Computed values

[DFT-LDA] Sn2S3Se (P-1, no. 2), neutral interstitial S (S_i), 24-atom cell: theoretical widest gap near the Fermi level = 0.246 eV, theoretical gap between filled and empty levels = 0.246 eV
[PW91] InGa2AlAs4 (P-4m2, no. 115): theoretical widest gap near the Fermi level = 0.509 eV, theoretical gap between filled and empty levels = 0.509 eV
[HSE06 hybrid DFT] BaSr2Ti3O9 (P-3m1), V substituting for Ti (site 1 of 2), 1 in 9 (remark: doubtful): theoretical widest gap near the Fermi level = 2.088 eV
[HSE06 hybrid DFT] SrZn2P2 (P-3m1, no. 164): theoretical widest gap near the Fermi level = 1.452 eV, theoretical gap between filled and empty levels = 1.452 eV [observed: band gap 1.7 eV (powder, diffuse reflectance)]
[PBE+rVV10L] Zr2GeSiO8 (Cmm2): theoretical widest gap near the Fermi level = 2.469 eV, theoretical gap between filled and empty levels = 2.469 eV
[PBEsol0] SiGe (P3m1, no. 156), neutral vacancy on the Si sublattice (VSi) (site 2 of 4), 32-atom cell (remark: doubtful: the cell, or its vacuum, may be too small for this result): theoretical widest gap near the Fermi level = 1.157 eV, theoretical gap between filled and empty levels = 1.157 eV [observed: Si0.5Ge0.5 (alloy, amorphous): optical gap 1.45 eV (film, hydrogenated a-Si,Ge:H, about 50 at.% Ge, glow discharge, Tauc plot)]
[HSEsol] molybdenum diselenide (P63/mmc, no. 194), under -3% of biaxial strain in the (0001) plane: theoretical widest gap near the Fermi level = 1.328 eV, theoretical gap between filled and empty levels = 1.328 eV [observed: unstrained MoSe2 (P63/mmc): band gap 1.1 eV (indirect)]
[PBEsol0] Ti3SiO8 (P-4m2, no. 115), As-on-O substitution (AsO) (next to 2 Ti), 1 in 16 (remark: doubtful): theoretical widest gap near the Fermi level = 2.072 eV
[RPBE] HfSSe (P3m1, no. 156), neutral vacancy on the Se sublattice (VSe), 27-atom cell: theoretical widest gap near the Fermi level = 1.125 eV, theoretical gap between filled and empty levels = 0.000 eV
[DFT (PBEsol)] Ga2Al2As3Sb (C2, no. 5), Si-on-As substitution (SiAs) (site 1 of 2), 1 in 12: theoretical widest gap near the Fermi level = 0.583 eV, theoretical gap between filled and empty levels = 0.000 eV
[DFT-LDA] Cs2AgYF6 (Fm-3m), neutral Y-on-Ag antisite, 40-atom cell: theoretical widest gap near the Fermi level = 2.798 eV, theoretical gap between filled and empty levels = 0.000 eV
[HSE06@PBE] HfSiC2 (P3m1, no. 156), neutral Si-on-C antisite (SiC) (next to 1 Hf and 3 Si), 32-atom cell: theoretical widest gap near the Fermi level = 1.168 eV, theoretical gap between filled and empty levels = 1.168 eV
[PW91] Cd2SeTe (R3m): theoretical widest gap near the Fermi level = 0.240 eV, theoretical gap between filled and empty levels = 0.240 eV
[HSE06 hybrid DFT] In3GaN4 (P3m1, no. 156), neutral vacancy on the In sublattice (VIn) (site 1 of 3), 32-atom cell: theoretical widest gap near the Fermi level = 0.939 eV, theoretical gap between filled and empty levels = 0.939 eV, net spin moment of the cell = 3 μB, largest spin moment on one atom = 0.608 μB
[HSE06@PBE] rock-salt magnesium sulfide (Fm-3m, no. 225), neutral vacancy on the S sublattice (VS), 32-atom cell: theoretical widest gap near the Fermi level = 1.988 eV, theoretical gap between filled and empty levels = 1.988 eV
[PBE+D3(BJ)] 1T-tin diselenide: theoretical widest gap near the Fermi level = 0.321 eV, theoretical gap between filled and empty levels = 0.321 eV [observed: band gap 1.0 eV (n-type)]